With PBEsol, we obtain for HfVN2 (P-6m2) an elastic constant C33 of 622.8 GPa, an elastic constant C44 of 126.1 GPa, a Poisson's ratio (Hill average) of 0.276, a longitudinal speed of sound in a polycrystal of 6.812 km/s, a transverse speed of sound in a polycrystal of 3.790 km/s and an elastic Debye temperature of 585.4 K. Calculations on SnSi11 (P-4m2) with GFN1-xTB (tight binding) yield an elastic constant C33 of 124.9 GPa, an elastic constant C44 of 48.39 GPa, a Poisson's ratio (Hill average) of 0.284, a Vickers hardness (empirical estimate) of 6.233 GPa, a longitudinal speed of sound in a polycrystal of 7.243 km/s and a transverse speed of sound in a polycrystal of 3.978 km/s. Calculations on ordered ScIn0.5Al0.5O3 (R3) with PBE yield an elastic constant C33 of 251.7 GPa, an elastic constant C44 of 80.84 GPa, a Poisson's ratio (Hill average) of 0.291, a longitudinal speed of sound in a polycrystal of 7.727 km/s, a transverse speed of sound in a polycrystal of 4.193 km/s and an elastic Debye temperature of 619.7 K. With r²SCAN+D3(BJ), we obtain for InGaAlSb3 (P3m1) an elastic constant C33 of 103.9 GPa, an elastic constant C44 of 25.45 GPa, a Poisson's ratio (Hill average) of 0.278, a Vickers hardness (empirical estimate) of 4.053 GPa, a longitudinal speed of sound in a polycrystal of 4.093 km/s and a transverse speed of sound in a polycrystal of 2.271 km/s. Calculations on WMo3N4 (P-3m1) with PBEsol yield an elastic constant C33 of 814.1 GPa, an elastic constant C44 of 233.5 GPa, a Poisson's ratio (Hill average) of 0.253, a longitudinal speed of sound in a polycrystal of 7.929 km/s, a transverse speed of sound in a polycrystal of 4.557 km/s and an elastic Debye temperature of 702.5 K. Calculations on MgHgSeTe (R3m) with PBEsol yield an elastic constant C33 of 60.97 GPa, an elastic constant C44 of 11.15 GPa, a Poisson's ratio (Hill average) of 0.354, a longitudinal speed of sound in a polycrystal of 3.202 km/s, a transverse speed of sound in a polycrystal of 1.523 km/s and an elastic Debye temperature of 163.3 K. With PBE, we obtain for Ba2CaWO6 (I4/m) an elastic constant C33 of 215.5 GPa, an elastic constant C44 of 1.31 GPa and a Poisson's ratio (Hill average) of 0.410. Measurements on GaP (F-43m) find a Poisson's ratio of 0.31 (single crystal). With optB88-vdW, we obtain for GaP (P63/mmc) an elastic constant C33 of 22.50 GPa, an elastic constant C44 of 4.41 GPa and a Poisson's ratio (Hill average) of 0.286. In experiments on SnO2 (P42/mnm), the C33 is 449 GPa (single crystal, ultrasonic pulse superposition), the C44 is 103.1 GPa (single crystal, 300 K), the Poisson's ratio is 0.29 (single crystal, Voigt-Reuss-Hill average of ultrasonic elastic constants), the longitudinal speed of sound is 6.91 km/s (polycrystal, ultrasonic), the transverse speed of sound is 3.84 km/s (rutile) and the Debye temperature is 570 K. Calculations on rutile SnO2 with LDA+U yield an elastic constant C33 of 401.9 GPa, an elastic constant C44 of 83.19 GPa, a Poisson's ratio (Hill average) of 0.325, a longitudinal speed of sound in a polycrystal of 6.493 km/s, a transverse speed of sound in a polycrystal of 3.304 km/s and an elastic Debye temperature of 479.0 K. With GFN1-xTB (tight binding), we obtain for ordered Si0.5Ge0.5 (P3m1) an elastic constant C33 of 146.9 GPa, an elastic constant C44 of 31.80 GPa, a Poisson's ratio (Hill average) of 0.285, a Vickers hardness (empirical estimate) of 5.813 GPa, a longitudinal speed of sound in a polycrystal of 5.949 km/s and a transverse speed of sound in a polycrystal of 3.261 km/s. Calculations on ordered Ga0.5Al0.5As0.5Sb0.5 (P3m1) with PBEsol yield an elastic constant C33 of 127.8 GPa and an elastic constant C44 of 27.05 GPa. Calculations on delafossite AgAlO2 (R-3m) with PBE yield an elastic constant C33 of 446.5 GPa, an elastic constant C44 of 17.99 GPa and a Poisson's ratio (Hill average) of 0.328.